Calculated properties

compound & symmetry & functional & average volume per atom [Å^3/atom] & measured \\
\hline
rhombohedral Cd$_4$CaCl$_{10}$ & R$\bar{3}$m, no. 166 & r²SCAN+rVV10 & 25.2 & - \\
cubic ZnCu$_2$Zr & Fm$\bar{3}$m, no. 225 & r2SCAN meta-GGA & 14.6 & volume = 14.75 Å³/atom (diffraction) \\